EAM (force field) run on L11 NiCu, at 1.5 GPa finished: lowest Γ-point phonon frequency excluding acoustic modes (imaginary reported as negative) = 133.9 cm^-1
DFT (LDA) run on ordered Sn₀.₇₅Si₀.₂₅O₂ (space group Cmmm) (remark: doubtful: it includes the strain energy of another functional's geometry) finished: ΔE relative to the Immm configuration = -14.43 meV per atom
DFT-r2SCAN run on Ni2GeSi (space group P21), +0.5% biaxial strain in the (001) plane finished: cell volume per atom = 12.0 Å3/atom
DFT-PBEsol run on Bi₄Sb₂Te₉, isolated sheet finished: conduction band minimum below the vacuum level = 4.42 eV
revTPSS run on HfCoSi (space group F-43m), -2.25% biaxial strain in the (110) plane finished: magnetization M = 0.28 μB/atom
DFT-PBEsol run on tetragonal hafnium oxide finished: cell volume per atom = 10.9 Å3/atom; vs expt.: HfO2 (P21/c): volume 11.53 Å³/atom (diffraction)
RPBE run on ZrSiC₂ (space group P3m1) (remark: doubtful: it includes the strain energy of another functional's geometry) finished: formation energy from the elements = -0.05 eV/atom
DFT-PBEsol run on ordered Ta₀.₅Nb₀.₅Co₂ (space group P-6m2), spins alternating (11-20) planes finished: cell volume per atom = 12.2 Å3/atom
LAK run on MnNi₂ (space group I4/mmm) (remark: not the ground state; doubtful) finished: magnetization M = 1.57 μB/atom
DFT-PBE run on ordered Ga₀.₂₅Al₀.₇₅P₀.₅Sb₀.₅ (space group P-4m2), +3% biaxial strain in the (001) plane finished: cell volume per atom = 25.8 Å3/atom
PW91 run on Sn5C3 (space group P-43m) finished: density of states within about 0.2 eV of the Fermi energy = 0.253 states/eV per atom
DFT (LDA) run on BiVN2F2 (space group Cmmm), +4.5% shear strain between [001] and [100] finished: calculated energy band gap = 0.00 eV